Calculations on FeGe2NiSc (I-4m2, tetragonal) with r²SCAN yield a volume of 15.3 Å³ per atom.

Calculations on MgInGa (Amm2) with r²SCAN yield a volume of 21.0 Å³ per atom.

Calculations on Al4FeNi3 (P4/mmm, tetragonal) with r²SCAN yield a volume of 12.0 Å³ per atom.

Calculations on Cr3MoV6 (P21/m, monoclinic) with r²SCAN yield a volume of 13.1 Å³ per atom.

With r²SCAN, we obtain for Ba2SrIrO6 (Fm-3m) a volume of 15.7 Å³ per atom. In the lab, Ba2SrIrO6 (R-3m) shows a volume of 15.63 Å³/atom (298 K, diffraction).

Calculations on As3GaSr3 (Pnma, orthorhombic) with r²SCAN+rVV10 yield a volume of 28.4 Å³ per atom. Experiment gives it a volume of 28.54 Å³/atom (200 K, diffraction).

With r²SCAN, we obtain for Co6GaLa12 (Im-3, cubic) a volume of 27.4 Å³ per atom.

Calculations on Fe2MnSe4 (C2/m, monoclinic) with r²SCAN yield a volume of 21.4 Å³ per atom.

With r²SCAN+rVV10, we obtain for Cd2MgMnTe4 (Pmm2, orthorhombic) a volume of 33.4 Å³ per atom.

With r²SCAN+rVV10, we obtain for CdAl2Te2Se2 (P1) a volume of 28.9 Å³ per atom.

Calculations on CeO4Pu2 (Fd-3m, cubic) with r²SCAN+U yield a volume of 18.0 Å³ per atom.

With r²SCAN, we obtain for N6TaZr5 (C2/m, monoclinic) a volume of 11.8 Å³ per atom.

With r²SCAN, we obtain for Y2GaAl (Fm-3m) a volume of 23.1 Å³ per atom.

With r²SCAN+rVV10, we obtain for Bi2Cl7Rb (Cmmm, orthorhombic) a volume of 31.6 Å³ per atom.

Calculations on AuGd2 (Pnma, orthorhombic) with r²SCAN yield a volume of 27.1 Å³ per atom.

Calculations on Ag2La5Pt (Pbam, orthorhombic) with r²SCAN yield a volume of 30.0 Å³ per atom.